Simulation summary

Sc3Zn in Pm-3m; optPBE-vdW (remark: without LO-TO splitting); highest optical phonon frequency at Γ 258 cm^-1
V3Si5Ge in C2; PET-MAD-S 1.6 (machine-learned potential) (remark: without LO-TO splitting); highest optical phonon frequency at Γ 432 cm^-1
Sc4PtNi2Sn in R-3m; HSEsol (remark: without LO-TO splitting); highest optical phonon frequency at Γ 262 cm^-1
rock-salt tantalum carbide in Fm-3m, biaxially strained by +1.6% in the (001) plane, cell otherwise fixed; r2SCAN meta-GGA (remark: without LO-TO splitting); highest optical phonon frequency at Γ 531 cm^-1
Ge4SnSe2Te3 in R3m; PET-OMAD-S (machine-learned potential) (remark: without LO-TO splitting); highest optical phonon frequency at Γ 175 cm^-1
In8N3As4Sb in P3m1; MACE-MPA-0 (machine-learned potential) (remark: without LO-TO splitting); highest optical phonon frequency at Γ 509 cm^-1
TlNaBi2Ti4O12 in Amm2; SevenNet-0 (machine-learned potential) (remark: without LO-TO splitting); highest optical phonon frequency at Γ 824 cm^-1
vanadium aluminum carbide in R3m; PET-OMat-S (machine-learned potential) (remark: without LO-TO splitting); highest optical phonon frequency at Γ 698 cm^-1
La6Al2NO in Fm-3m; MACE-MPA-0 (machine-learned potential) (remark: without LO-TO splitting); highest optical phonon frequency at Γ 306 cm^-1
palladium silicide in Fm-3m; vdW-DF3-opt1 (remark: without LO-TO splitting); highest optical phonon frequency at Γ 318 cm^-1
rubidium tetrathioarsenate in I-43m; PET-MAD-S 1.6 (machine-learned potential) (remark: without LO-TO splitting); highest optical phonon frequency at Γ 373 cm^-1
Zr2MoSi2 in P4/mbm; GGA-PBEsol (remark: without LO-TO splitting); highest optical phonon frequency at Γ 450 cm^-1
gallium antimonide-I, -1.6% (001) biaxial strain; PET-OMAD-S (machine-learned potential) (remark: without LO-TO splitting); highest optical phonon frequency at Γ 221 cm^-1 [experimental value: GaSb (F-43m): highest zone-centre phonon = 226 cm⁻¹ (by Raman scattering, on a bulk sample)]
C12H12CrO6 in R3; PET-OMAD-S+D3(BJ) (machine-learned potential) (remark: without LO-TO splitting); highest optical phonon frequency at Γ 3096 cm^-1
MgAlInPbO6 in R3; MACE-MPA-0 (machine-learned potential) (remark: without LO-TO splitting); highest optical phonon frequency at Γ 598 cm^-1
Cd2Sn2SiO8 in C2/m; MACE-MPA-0 (machine-learned potential) (remark: without LO-TO splitting); highest optical phonon frequency at Γ 805 cm^-1
SrCaAs4 in C2/m; PET-MAD-S 1.6 (machine-learned potential) (remark: without LO-TO splitting); highest optical phonon frequency at Γ 203 cm^-1
Ta2MnIn in P4/mmm; vdW-DF2 (remark: without LO-TO splitting); highest optical phonon frequency at Γ 202 cm^-1
TiFe5 in F-43m; SevenNet-l3i5 (machine-learned potential) (remark: without LO-TO splitting); highest optical phonon frequency at Γ 390 cm^-1
ScPt2Zn in Fm-3m; PET-MAD-S 1.6 (machine-learned potential) (remark: without LO-TO splitting); highest optical phonon frequency at Γ 243 cm^-1
V2NbCu3 in P4/mmm; SevenNet-0 (machine-learned potential) (remark: without LO-TO splitting); highest optical phonon frequency at Γ 305 cm^-1
Ga5N4P in R3m; PET-MAD-S 1.6 (machine-learned potential) (remark: without LO-TO splitting); highest optical phonon frequency at Γ 692 cm^-1
2H-LiTaSe2; GGA-PBEsol (remark: without LO-TO splitting); highest optical phonon frequency at Γ 401 cm^-1
Mg2Cd2SSe2Te in Amm2; PET-OMat-S (machine-learned potential) (remark: without LO-TO splitting); highest optical phonon frequency at Γ 302 cm^-1
FeCoNi3 in Imm2; PET-OMat-S (machine-learned potential) (remark: without LO-TO splitting); highest optical phonon frequency at Γ 268 cm^-1
UCoGa5 in P4/mmm; GGA-PBEsol (remark: without LO-TO splitting); highest optical phonon frequency at Γ 265 cm^-1
YAl2Hf3C5N in P1; PET-OMAD-S (machine-learned potential) (remark: without LO-TO splitting); highest optical phonon frequency at Γ 702 cm^-1
AgIn6Sb in P4/mmm; GGA-PBEsol (remark: without LO-TO splitting); highest optical phonon frequency at Γ 117 cm^-1
CuAlF4 in P-43m, at 4 GPa; GGA-PBEsol (remark: without LO-TO splitting); highest optical phonon frequency at Γ 783 cm^-1
Cd4SSe2Te in R3m; PET-MAD-S 1.6 (machine-learned potential) (remark: without LO-TO splitting); highest optical phonon frequency at Γ 216 cm^-1
HgCN2 in R-3m; PET-OMAD-S (machine-learned potential) (remark: without LO-TO splitting); highest optical phonon frequency at Γ 1969 cm^-1
LaHI2 in R3m; r2SCAN+D3(BJ) (remark: without LO-TO splitting); highest optical phonon frequency at Γ 872 cm^-1